DFT results

PBE+D3(BJ) run on AlBNP [P-6m2], +1% uniaxial strain along [11-20] finished: c = 6.502 angstrom, theoretical density = 2.434 g/cm³, avg. NN distance rNN = 1.824 angstrom, minimum first-shell distance around N = 1.826 angstrom, first-shell N bond distance (max.) = 1.830 angstrom, mean lateral strain ε_lat = -0.190 %
PET-OMat-S (machine-learned potential) run on Cr3FeAs4 [P2/m] finished: modulus of rigidity (Hill average) = 42.16 GPa, E_Hill = 110.6 GPa
PBE run on C3 Nb4 Ta2 [P-3m1], +0.75% [1-100] uniaxial strain (remark: doubtful) finished: electronic density of states near the Fermi level (within about 0.2 eV) = 0.337 states/eV per atom
PBEsol run on delta-WC finished: cell volume per atom = 10.3 Å³ per atom [experiment: volume = 10.38 Å³/atom (300 K, diffraction)]
optB88-vdW run on As2 Cl2 Ta1 W1 [P-6m2], 4 GPa finished: electronic density of states near the Fermi level (within about 0.2 eV) = 0.503 states/eV per atom
RPBE+D3 run on B2 Hg1 Li1 [P-6m2], 6 GPa finished: cell volume per atom = 12.6 Å³ per atom
r²SCAN run on Al1 Ga1 N2 [Pmn21] finished: compression modulus = 204 GPa
SevenNet-l3i5 (machine-learned potential) run on K1 Na1 Nb1 O6 Ta1 [R3] (remark: doubtful) finished: lowest zone-center optical phonon frequency (negative if imaginary) = 39.23 1/cm
PET-MAD-S 1.6 (machine-learned potential) run on Ca1 I8 Pb3, two-dimensional structure, +3% in-plane biaxial strain finished: lowest zone-center optical phonon frequency (negative if imaginary) = 22.44 1/cm
PBE run on Bi2ScSbSe2Te4, sheet, +6% biaxial strain in its plane finished: avg. NN distance rNN = 2.940 angstrom, thickness t measured between outermost atomic centres = 6.780 angstrom, minimum first-shell distance around Sb = 2.928 angstrom, first-shell Sb bond distance (max.) = 3.430 angstrom
PBE run on Si2 Sr1 Ti1 [Pmc21] finished: ΔHf = -0.27 eV atom⁻¹
PET-OMat-S (machine-learned potential) run on InGa2NAs2 [P3m1] (remark: without LO-TO splitting) finished: highest phonon wavenumber at q = 0 (without LO–TO splitting) = 532 1/cm
LDA run on Cd1 Mg3 O4 [Pm] (remark: doubtful: it includes the strain energy of another functional's geometry) finished: ΔHf = -2.30 eV atom⁻¹
PBEsol run on Hf1 Zr1 [P-6m2], 1.5 GPa finished: cell volume per atom = 21.8 Å³ per atom
PBEsol run on F2 H1 Na1 [R-3m], -2.4% [0001] uniaxial strain finished: lowest zone-center optical phonon frequency (negative if imaginary) = 155.3 1/cm, mean electronic dielectric constant ε∞ = 1.723
PBE run on Nb1 O10 Ta3 [Amm2] finished: theoretical lowest direct band-gap energy E_dir = 2.647 eV